1. antifluorite lithium oxide: PBEsol (remark: without LO-TO splitting) top optical phonon 538 cm⁻¹ [measured: highest zone-centre phonon 520 cm⁻¹ (antifluorite, powder, Raman spectroscopy)]